r2SCAN gives Zn incorporated on the Si sublattice (ZnSi) (4-fold site) in tetragonal Rh1 Si3 Th1 (I4mm, #107) (1 in 15) a substitution energy of 0.3 eV.
r2SCAN gives monoclinic Al1 Ga3 In2 Sb6 (Cm, #8) a density of 6.665 g/cm³, a mean distance to the nearest neighbour of 2.840 Å, a lattice constant a of 6.339 Å, a lattice constant b of 17.02 Å, a lattice constant c of 6.367 Å and a β of the conventional cell of 119.8 °.
r2SCAN gives the tetragonal O2 Si1(110) surface (I-4, #82) (12.5 Å film) an electron affinity of 4.2 eV. Measurements on O2 Si1 (amorphous) find an electron affinity of 0.9 eV (298 K).
PBEsol predicts that Ge incorporated on the Sb sublattice (GeSb) in CuPt-ordered In$_2$AsSb (1 in 7) has a lattice constant a of 4.418 Å, a lattice constant c of 21.91 Å, a mean distance from the doped site to its 4 nearest neighbours of 2.603 Å and a change in volume per atom of -1.602 %.
PBE+D3(BJ) predicts that fcc Ca (Fm-3m) has a volume of 41 Å³/atom. In the lab, Ca (Fm-3m) shows a volume of 43.93 Å³/atom (298 K, diffraction).
MACE-MPA-0+D3(BJ) (machine-learned potential) gives monoclinic In1 O9 P3 (Cc, #9) a formation energy of -2.3 eV/atom.
LAK predicts that the rhombohedral Be4 Cd1 S3 Se2(11-20) surface (R3m, #160) (7.2 Å film) has an ionization energy of 6.4 eV.
r2SCAN predicts that the (100) surface of Sc3In2GaN6 (C2/m) (14.5 Å film) has an ionization energy of 4.1 eV.
PBEsol predicts that the tetragonal Mg1 Nb1 O6 Ta1(100) surface (P-42$_1$m, #113) (4.7 Å film) has an electron affinity of 5.0 eV.
PET-OMat-S (machine-learned potential) predicts that the monoclinic Al1 In1 N4 Sc2(010) surface (C2/m, #12) (6.4 Å film) has a surface energy of 1.9 J/m2.
GFN1-xTB (tight binding) predicts that monoclinic Al5 As2 In1 P4 (Cm, #8) has a bulk modulus of 65 GPa.
PBE0 gives neutral Kr at an interstitial site ($\mathrm{Kr_{i}}$) in monoclinic Ge1 N8 Si5 (Pm, #6) (28-atom cell) a calculated widest gap near the Fermi level of 6.378 eV and a calculated gap between filled and empty levels of 6.378 eV.
optB88-vdW predicts that a free-standing 2D crystal of monoclinic S1 Se3 W2 (C2/m, #12) (2 layers) has an ionization energy of 5.0 eV.
PBEsol predicts that monoclinic Cd1 Mg1 O8 Si2 Zn2 (C2/m, #12) has a hole mass (harmonic mean over directions) of 1.092 m_e and an energy of mixing from MgZnSiO4 and CdZnSiO4 in the Imma structure of 15.91 meV/atom.
LDA predicts that the orthorhombic Ca1 H4 Sr1(010) surface (Pmc2$_1$, #26) (6.9 Å film) has an electron affinity of 1.5 eV.
LDA gives trigonal As3 In6 N2 Sb1 (P3m1, #156) a lattice constant a of 4.025 Å and a lattice constant c of 20.37 Å.
PBE+D3(BJ) gives a free-standing 2D crystal of 3R-MoSe$_2$ (R3m, #160) (4 layers) a cleavage energy of 0.6 J/m2.
WC gives neutral Hf on the Zr site (HfZr) in rhombohedral C2 Hf1 Zr1 (R-3m, #166) (28-atom cell, from the pure elements) (remark: doubtful: it includes the strain energy of another functional's geometry) a formation energy of -0.1 eV.
RPBE predicts that monoclinic Al1 La2 O6 Y1 (P2$_1$, #4) (remark: doubtful: it includes the strain energy of another functional's geometry) has a formation energy of -3.3 eV/atom.
PET-OMat-S (machine-learned potential) predicts that tetragonal Cd1 Hg1 Se2 (P-4m2, #115) has a bulk modulus of 42 GPa.
PBE predicts that the (111) surface of Mo (Im-3m) (7.2 Å film) has a density of states within about 0.2 eV of the Fermi level of 0.946 states/eV per atom.
r2SCAN gives the cubic SrSi$_2$(001) surface (6.6 Å film) a surface energy of 0.9 J/m2.
PBE predicts that the (001) surface of monoclinic ZrO2 (P21/c) (10.4 Å film) (remark: doubtful: it includes the strain energy of another functional's geometry) has a surface energy of 1.2 J/m2. In experiments on ZrO2 (monoclinic, P21/c), the mean surface energy is 1.9 J/m² (surface enthalpy, derived from experimental data).
PBEsol predicts that Tl6SiGeF14 (Cmmm) has a formation energy of -2.3 eV/atom.
PBEsol gives monoclinic Gd1 Y5 (Pm, #6) a lattice constant a of 3.582 Å, a lattice constant b of 5.624 Å, a lattice constant c of 9.473 Å, a density of 5.332 g/cm³, a mean distance to the nearest neighbour of 3.488 Å and a mean distance from Gd to its 12 nearest neighbours of 3.534 Å.
PBE gives a neutral Te interstitial ($\mathrm{Te_{i}}$) in rhombohedral Na1 Sb1 Te2 (R-3m, #166) (28-atom cell, from the pure elements) (remark: doubtful: it includes the strain energy of another functional's geometry) a formation energy of 2.1 eV.
PBE gives the (10-10) surface of wurtzite BeO (P63mc) (14.0 Å film) an ionization energy of 6.8 eV.
r2SCAN gives Ca3Sr (Pm-3m) a lattice constant a of 5.709 Å.
PBE gives the orthorhombic Al2 As2 In3 Sb3(100) surface (Imm2, #44) (6.7 Å film) a surface energy of 0.5 J/m2.
r2SCAN predicts that monoclinic C4 N2 Nb3 Ta3 (C2, #5) has a density of states within about 0.4 eV of the Fermi level of 0.397 states/eV per atom.
PBEsol predicts that neutral O at an interstitial site ($\mathrm{O_{i}}$) in monoclinic Ge1 Si4 (C2, #5) (30-atom cell) has a largest shift of a host atom of 0.421 Å.
PBEsol predicts that As incorporated on the Si sublattice (AsSi) (site 8 of 9) in rhombohedral Ge1 Si9 (R3m, #160) (2.78% As) has a lattice constant a of 3.866 Å, a lattice constant c of 47.03 Å, a mean distance from the doped site to its 4 nearest neighbours of 2.430 Å and a change in volume per atom of 0.029 %.